Calculated properties

Formula & Symmetry & System & Functional & Remark & Result & experiment \\
\hline
hcp Zn & P63/mmc & uniaxial strain ∥ [11-20]: +3.6% & r2SCAN & - & electronic density of states near the Fermi level (within about 0.2 eV) 0.217 states/eV per atom; avg. Fermi velocity vF 13.07 10⁵ m/s; polarization-averaged intraband plasma energy 9.402 eV; ρ0λ averaged over transport directions 8.645 10⁻¹⁶ Ω m² & unstrained Zn (P63/mmc): plasma energy 10 eV \\
L12 MgAg3 & Pm-3m & -2.4% biaxial strain in the (001) plane & PBEsol & doubtful: the k-mesh, or the interpolation on it, may be too coarse & basal-plane ρe-ph at 300 K 3.084 μΩ·cm; e-ph resistivity at 300 K (I ∥ c) 2.857 μΩ·cm; electron-phonon coupling strength λ 0.183; 300 K electron mean free path 29.08 nm & - \\
rock-salt SrO & - & -3% biaxial strain parallel to (001) & PBEsol & - & lowest q = 0 optical phonon frequency ν_opt (minus sign if imaginary) 133.6 cm⁻¹ & - \\
cubic CeO2 & - & +0.75% biaxial strain parallel to (001) & LDA & doubtful & electron effective mass m* 3.42 m_e & - \\
TaSiC2 & P-4m2 & - & PBEsol & - & electronic density of states near the Fermi level (within about 0.2 eV) 0.506 states/eV per atom; avg. Fermi velocity vF 4.176 10⁵ m/s; GH 58.05 GPa; Hill Young's modulus EH 159.2 GPa; C11 362.4 GPa; C12 95.33 GPa & - \\
GaBNP & P3m1 & - & PBE & - & electron effective mass m* 0.24 m_e & - \\
hexagonal MoP & - & +3% biaxial strain parallel to (10-10) & vdW-DF & - & volume per atom 16 Å³ per atom & unstrained MoP (P-6m2): volume 14.35 Å³/atom (diffraction) \\
ScAlN2 & P4/nmm & +0.8% biaxial strain in the (001) plane & PBEsol & - & compression modulus 213 GPa & - \\
rock-salt BaS & Fm-3m & pressurized to 6 GPa & PBEsol0 & - & calculated VBM–CBM gap 3.5 eV & BaS (rock salt, Fm-3m) at ambient pressure: band gap 3.8 eV (indirect) \\
Pb2CdS3 & P-3m1 & - & PET-OMAD-S (machine-learned potential) & - & GH 23.23 GPa; Hill Young's modulus EH 61.97 GPa; C11 88.09 GPa; C12 47.19 GPa; C13 50.47 GPa; C33 86.46 GPa & - \\
CrB-type CaSi & - & - & PBEsol & - & a-axis lattice constant 4.474 Å; b 10.67 Å; cell length c 3.867 Å; mass per unit volume 2.453 g/cm³; average distance from each atom to its closest neighbor 2.741 Å & a = 4.59, b = 10.795, c = 3.91 Å (diffraction, on the paper's own axes), density 2.39 g/cm³ \\
cubic ZnS & - & +2% biaxial strain parallel to (001) & PBEsol & - & strain energy 4.061 meV/atom; mean biaxial stress (tension positive) 1.753 GPa & - \\